bismuth telluride Bi<sub>2</sub>Te<sub>3</sub> (space group C2/m) by r²SCAN+D3(BJ) -> V/N 35.0 Å³ per atom [experiment: Bi2Te3 (R-3m): volume = 33.95 Å³/atom (diffraction)]
AgCuGa<sub>2</sub> intermetallic (space group Pmm2) by BEEF-vdW -> V/N 16.6 Å³ per atom
lanthanum copper antimonide LaCuSb (space group P-6m2) by rev-vdW-DF2 -> V/N 24.6 Å³ per atom
ordered Ga<sub>0.5</sub>Al<sub>0.5</sub>Te<sub>0.5</sub>S<sub>0.5</sub> (space group P3m1), -2.4% isotropic strain within the (0001) plane by LDA -> V/N 24.3 Å³ per atom
La<sub>2</sub>PdIrIn<sub>4</sub> intermetallic (space group Amm2) by optB88-vdW -> V/N 24.0 Å³ per atom
Mn<sub>3</sub>Ni intermetallic (space group Pm-3m) by LAK (remark: doubtful: a missing or small moment may come from starting with too little spin, or none) -> V/N 10.8 Å³ per atom
calcium cobalt carbide Ca<sub>3</sub>CoC<sub>4</sub> (space group C2/m) by vdW-DF-cx -> V/N 14.9 Å³ per atom
Na2K2SSe (space group P4mm) by PET-OMat-S (machine-learned potential) -> V/N 30.5 Å³ per atom